tetragonal HfPd5Zn (P4/mmm) / hybrid DFT (HSE06) / formation enthalpy: -0.77 eV atom⁻¹
tetragonal ZnMoO4 (zinc molybdate) (I4_1/a), P = 12 GPa / hybrid DFT (HSE06) (remark: without LO-TO splitting) / highest Γ-point phonon frequency: 922 1/cm; vs expt.: ZnMoO4 (P2/c) at ambient pressure: highest zone-centre phonon = 878 cm⁻¹ (powder, FT-Raman)
4H-zinc sulfide, under uniaxial strain of +1% in the [0001] direction, other dimensions fixed / BEEF-vdW / calculated Eg^dir: 2.036 eV; vs expt.: unstrained ZnS (4H, P63mc): band gap = 3.85 eV
rhombohedral InGa3P3As (R3m) / TM (remark: doubtful: it includes the strain energy of another functional's geometry) / formation enthalpy: -0.26 eV atom⁻¹